DFT results

Within HSE06, ZrBaO3 (R-3c) is found to have a calculated band gap with spin-orbit coupling of 4.67 eV. Measurements on ZrBaO3 (perovskite, Pm-3m) find a band gap of 5.0 eV (powder, optical spectroscopy).
V7S8 (C2) was studied in r2SCAN, where its formation energy equals -1.29 eV/atom.
Ti5Hf (Immm) was studied in r2SCAN, where its field gradient Vzz (Hf) equals -2.60 ×10²¹ V/m², its field gradient's asymmetry (Hf) equals 0.38, its quadrupole coupling size (Hf) equals 212 MHz and its highest NQR line (Hf) equals 44.8 MHz.
Sr3Rh2Zn (R-3c) was studied in r2SCAN, where its volume equals 27.7 Å³/atom.